First-principles data

With PBEsol, we obtain for tetragonal MnCo3 (P4/mmm) a N(E) within ~0.4 eV of EF of 1.184 states/eV per atom, a spin polarization ratio near the Fermi energy of -37.16 % and a maximum local spin moment of 2.800 μ_B. Experiment gives Co0.75Mn0.25 (alloy, Fm-3m) an ordered moment of 0.6 μB (for Co, average moment). With PBEsol, we obtain for a neutral Sc monovacancy (VSc) in CsCl-type ScAg (periodic cell with 32 atoms) a N(E) within ~0.4 eV of EF of 0.923 states/eV per atom. With PBEsol, we obtain for In at the Si position (InSi) (site 3 of 4) in monoclinic HfZrTi2Si4 (Pm) (25% In doping) a N(E) within ~0.4 eV of EF of 0.511 states/eV per atom. With PBEsol, we obtain for Se at the S position (SeS) in cubic copper disulphide (Pa-3) (12.5% Se doping) a N(E) within ~0.4 eV of EF of 0.520 states/eV per atom. With r²SCAN, we obtain for Bi at the Ca position (BiCa) in trigonal CaZn2Sb2 (P-3m1) (1/6 substitution) a N(E) within ~0.4 eV of EF of 0.139 states/eV per atom. With r²SCAN, we obtain for neutral Mo on the Al site (MoAl) (next to 8 Al, 1 Mo and 3 Ti) in monoclinic TiMoAl6 (C2/m) (periodic cell with 24 atoms) a N(E) within ~0.4 eV of EF of 0.405 states/eV per atom. With LDA, we obtain for InAl5 (P2/m) a N(E) within ~0.4 eV of EF of 0.386 states/eV per atom. With PBE, we obtain for O at the N position (ON) (next to 2 Nb and 4 Ti) in monoclinic Ti4NbN5 (C2/m) (1/15 substitution) a N(E) within ~0.4 eV of EF of 0.422 states/eV per atom. Calculations on W3MoTe8 (Pm) with LDA yield a N(E) within ~0.4 eV of EF of 0.321 states/eV per atom. With r²SCAN, we obtain for orthorhombic La4CuNiO8 (Cmmm) (remark: doubtful) a N(E) within ~0.4 eV of EF of 0.252 states/eV per atom and a spin polarization ratio near the Fermi energy of -74.35 %. Calculations on a neutral C vacancy in Ti2CN (R-3m) (28-atom cell) with PBE yield a N(E) within ~0.4 eV of EF of 0.319 states/eV per atom. Calculations on tetragonal Mg4Ag5Cd (P4/mmm) with AM05 yield a N(E) within ~0.4 eV of EF of 0.272 states/eV per atom. With PBE, we obtain for Au at the Ru position (AuRu) (next to 2 Pt, 4 Rh and 6 Ru) in orthorhombic Ru2RhPt (Pmm2) (6.25% Au doping) a N(E) within ~0.4 eV of EF of 1.252 states/eV per atom. With MS2, we obtain for P at the Sb position (PSb) (next to 2 Fe, 1 Os and 3 Sb) in monoclinic OsFeSb3As (Pm) (16.7% P doping) a N(E) within ~0.4 eV of EF of 0.234 states/eV per atom. Calculations on As at the S position (AsS) (next to 3 Mo) in trigonal TaMoS2Se2 (P3m1) (-1.5% biaxial strain in the (0001) plane, 1/8 doping) with PBE (remark: doubtful) yield a N(E) within ~0.4 eV of EF of 0.495 states/eV per atom. Calculations on Si substituting for As in In2PAs (R-3m) (25% Si) with PBEsol yield a N(E) within ~0.4 eV of EF of 0.441 states/eV per atom. With revTPSS, we obtain for Cd at the Al position (CdAl) (site 3 of 4) in orthorhombic W3Al5 (Pmmm) (5% Cd doping) a N(E) within ~0.4 eV of EF of 0.552 states/eV per atom. With rev-vdW-DF2, we obtain for N at the S position (N_S) (next to 3 W) in trigonal WVS2Se2 (P3m1) (1/8 substitution) a N(E) within ~0.4 eV of EF of 0.367 states/eV per atom, a spin polarization ratio near the Fermi energy of -12.88 %, a total spin moment per cell of 3.015 μ_B and a maximum local spin moment of 0.703 μ_B. Calculations on Zr substituting for La in CsCl-type LaZn (Pm-3m) (1 in 16) with PBE yield a N(E) within ~0.4 eV of EF of 0.980 states/eV per atom. Calculations on In at the Al position (InAl) in B2 ruthenium monoaluminide (1/16 substitution) with PBEsol yield a N(E) within ~0.4 eV of EF of 0.743 states/eV per atom. With PBE, we obtain for Fe at the Ir position (FeIr) in tetragonal iridium(IV) oxide (P42/mnm) (1/8 substitution) (remark: doubtful) a N(E) within ~0.4 eV of EF of 0.507 states/eV per atom, a total spin moment per cell of 1.133 μ_B and a maximum local spin moment of 1.071 μ_B. Calculations on P at the Se position (PSe) (site 1 of 3) in a sheet of PdTa2S3Se3 (1/9 substitution) with LDA yield a N(E) within ~0.4 eV of EF of 0.208 states/eV per atom. Calculations on W at the vanadium position (W_V) in orthorhombic TiVSi2 (Pmmm) (25% W doping) with LAK yield a N(E) within ~0.4 eV of EF of 0.564 states/eV per atom. With PBEsol, we obtain for Au substituting for Co in Fe6CoPt (P4/mmm) (1 in 4) a N(E) within ~0.4 eV of EF of 0.828 states/eV per atom, a spin polarization ratio near the Fermi energy of -42.27 %, a total spin moment per cell of 70.92 μ_B and a maximum local spin moment of 2.705 μ_B. With r2SCAN+rVV10, we obtain for a neutral Si-on-Ge antisite in GeSi7 (R3) (32-atom cell) a N(E) within ~0.4 eV of EF of 0.084 states/eV per atom. With PBEsol, we obtain for orthorhombic Ta3Nb2Si4C (Imm2) a N(E) within ~0.4 eV of EF of 0.623 states/eV per atom. With PBE, we obtain for a neutral C monovacancy (VC) in rhombohedral Al2CS (R-3m) (periodic cell with 28 atoms) a N(E) within ~0.4 eV of EF of 0.159 states/eV per atom. Calculations on trigonal In2AlPSb2 (P3m1) with PBEsol yield a N(E) within ~0.4 eV of EF of 0.086 states/eV per atom. With revTPSS, we obtain for C substituting for N (site 3 of 3) in Hf3Zr2N5 (Immm) (20% C) a N(E) within ~0.4 eV of EF of 0.289 states/eV per atom. With PBE, we obtain for Ge at the Sb position (GeSb) in tetragonal LaCuSbO (P4/nmm) (12.5% Ge doping) (remark: doubtful: the average over energy may be far from the value at the Fermi level itself, and can even change the other way) a N(E) within ~0.4 eV of EF of 0.381 states/eV per atom. With PBEsol, we obtain for Sc substituting for Zr (next to 2 Al, 3 Pb and 6 Zr) in Zr4AlPb (P-6m2) (1 in 24) a N(E) within ~0.4 eV of EF of 0.808 states/eV per atom. Calculations on a neutral W-on-S antisite in NbWSSe3 (Pmm2) (24-atom cell) with GFN1-xTB (tight binding) (remark: doubtful: the cells may differ in a second way, such as a distortion that only some of them made, so their differences needn't come from the stated change) yield a N(E) within ~0.4 eV of EF of 0.510 states/eV per atom.